We ran PBEsol+D3(BJ) on Sr3SeTe2 in P-6m2 and found that its mean atomic volume is 32.7 Å3/atom.
When Mg2LaTaO6 in R-3 (-1% biaxial strain in the (0001) plane) is calculated with MACE-MPA-0 (machine-learned potential), the strain energy per atom is 2.670 meV per atom and the ⟨σ∥⟩ (tension positive) is -3.285 GPa.
When HfV4N5 in Immm is calculated with PBE, the mean atomic volume is 9.6 Å3/atom.
When Ca4Bi2O in I4/mmm is calculated with PET-OMat-S (machine-learned potential), the mean atomic volume is 27.0 Å3/atom.
When FePd in R-3m (at 1.5 GPa) is calculated with r²SCAN (remark: doubtful: it includes the strain energy of another functional's geometry), the enthalpy relative to the CsCl-type phase is -16.65 meV per atom.
We ran AM05 on NaCuCl2 in P4/mmm and found that its E_f is -0.89 eV per atom.
We ran rSCAN on cubic ZrN (-0.8% uniaxial strain along [001]) and found that its mean atomic volume is 11.9 Å3/atom. When unstrained ZrN (Fm-3m) is measured, the volume is 11.99 Å³/atom (diffraction).
When MgCl2 in Pnnm is calculated with PBEsol, the Debye temperature ΘD from the average sound velocity is 355.9 K.
When W5Co in Cmmm (at 5 GPa) is calculated with EAM (force field), the mean atomic volume is 15.1 Å3/atom.
We ran HSE06@PBE on Zn3As2O8 in C2/c (on the lattice of Zn3P2O8) and found that its calculated direct band gap is 4.172 eV.
We ran TPSS on HfZrCN in P2/m (P2/m order with 25% unlike pairs) and found that its average DOS within approximately ±0.4 eV of the Fermi level is 0.237 states/eV per atom.
We ran PBEsol on Ca2HgSb in Fm-3m and found that its mean atomic volume is 26.9 Å3/atom.